DFT results

When Cd1 Cs1 K1 O2 [No. 62] is calculated with DD-r2SCANH with spin-orbit coupling, the theoretical band gap is 3.99 eV.

When Co1 Cr1 O4 [No. 63] is calculated with r2SCAN+rVV10, the volume is 11.4 Å³ per atom. When it is measured, the volume is 11.92 Å³/atom (diffraction).

When F4 K2 O1 Re1 [No. 123] is calculated with r2SCAN, the net magnetic moment is 0.00 μB per atom.

When cubic CsFeO2 is calculated with PBEsol+DMFT at 600 K, paramagnetic, the largest instantaneous local moment along one axis by DMFT is 4.61 μB, the paramagnet's largest lasting local moment along one axis by DMFT is 4.6 μB and the gap of the paramagnet by DMFT is 3.2 eV.

We ran r2SCAN+rVV10 on Ba1 Hg1 Sn1 [No. 186] and found that its formation energy is -0.72 eV per atom.

When Se6 Ta2 Tc1 [No. 8] is calculated with r2SCAN+rVV10, the volume is 21.3 Å³ per atom.

When La6 O12 U1 [No. 148] is calculated with r2SCAN, the formation energy is -3.73 eV per atom.

When AlAsO4 [P21212] is calculated with r2SCAN, the net magnetic moment is 0.00 μB per atom.

When RbO3 [P21] is calculated with r2SCAN, the density is 3.15 g/cm³, the energy above competing phases is 44 meV/atom and the cohesive energy is 2.98 eV/atom.

When dolomite CaMg(CO3)2 is calculated with derived from r2SCAN and from AFQMC on cohesion (with the RPA's size correction), the cohesive energy by AFQMC per volume is 0.549 eV/Å³.

We ran r2SCAN on Np1 Os1 Si1 [No. 62] and found that its largest atomic moment is 3.24 μB, its magnetisation is 0.00 T, its size of the spin polarisation at Fermi level is 0.0 % and its lead of parallel spins over the best other order is -6 meV per magnetic atom.

We ran r2SCAN on GdAgGe [P-62m] and found that its shear modulus is 53 GPa and its Young's modulus is 132 GPa.

When Cd1 Rb1 Sb2 Zn1 [No. 67] is calculated with r2SCAN+rVV10, the net magnetic moment is 0.00 μB per atom.

We ran r2SCAN on B1 Tc1 V1 [No. 63] and found that its density is 8.20 g/cm³, its cohesive energy is 6.30 eV/atom and its states at Fermi level is 0.655 per eV per atom.

When Pb3SF4 [R-3m] is calculated with PBE, the net magnetic moment is 0.00 μB per atom.

We ran PBEsol+DMFT at 600 K with U = 6.9 eV and a fixed double counting on Ca1 Ni5 [No. 191] (u: 6.9, double counting: fixed, kelvin: 600) and found that its magnetic ions' share of the states at the poorer edge of the gap by DMFT, taken as 0 if there is no gap or a wide band sets it is 0.0 %.

We ran HSEsol on Ba2 Cl1 N1 [No. 166] and found that its theoretical least direct gap is 1.77 eV, its density is 5.03 g/cm³ and its energy above competing phases is -43 meV/atom.

When spinel CoFe2O4 [No. 227] is calculated with r2SCAN+U, the largest atomic moment is 4.00 μB, the magnetisation is 1.08 T and the lead of parallel spins over the best other order is -93 meV per magnetic atom. As measured, it has a saturation magnetisation of 0.53 T (spinel, saturation).

We ran r2SCAN+rVV10 on Ag1 Lu1 Te3 Zn1 [No. 160] and found that its net magnetic moment is 0.00 μB per atom.

We ran HSE06 on CrWSi4N8 [Pm] and found that its theoretical band gap is 1.86 eV.

We ran HSE06 on B1 F2 Li3 [No. 187] and found that its theoretical band gap is 0.41 eV.

We ran r2SCAN on Ce3NpO8 [R-3m] (remark: the magnetic order is undecided) and found that its net magnetic moment is 0.25 μB per atom.

When Cs2 Mo3 O12 Th1 [No. 146] is calculated with r2SCAN, the net magnetic moment is 0.00 μB per atom.

We ran HSE06 on As1 Au1 Cs1 Se3 [No. 12] and found that its theoretical least direct gap is 1.26 eV.